infinite-layer SrCuO2 by r2SCAN+U+rVV10 -> volume 13 Å³/atom
orthorhombic NiCl2 (Pbcn, no. 60) by r2SCAN+U -> volume 19 Å³/atom; vs observed: NiCl2 (R-3m): volume = 20.31 Å³/atom (diffraction)
monoclinic Ca3ZrO5 (C2/m, no. 12) by r2SCAN+rVV10 -> volume 15 Å³/atom
monoclinic W3O8 (P2/c, no. 13) by r2SCAN+U -> volume 12 Å³/atom
monoclinic CaSn(CO3)2 (P21/c, no. 14) by r2SCAN meta-GGA -> volume 12 Å³/atom
perovskite CaPbO3 by r2SCAN meta-GGA -> volume 14 Å³/atom
tetragonal Ba4MgAgSi2 (I4/mcm, no. 140) by r2SCAN meta-GGA -> volume 32 Å³/atom
trigonal Ti11CrGa6 (P-31m, no. 162) by r2SCAN meta-GGA -> volume 16 Å³/atom
monoclinic RbPO3 (C2/c, no. 15) by r2SCAN meta-GGA -> volume 16 Å³/atom; vs observed: RbPO3 (P21/c): volume = 16.50 Å³/atom (diffraction)
GaRuO3 (P21/c) by r2SCAN meta-GGA -> volume 10 Å³/atom
monoclinic Y2Sc2ZrP3 (P21/c, no. 14) by r2SCAN meta-GGA -> volume 20 Å³/atom
orthorhombic Tb3Fe2Si3 (Cmcm, no. 63) by r2SCAN meta-GGA -> volume 19 Å³/atom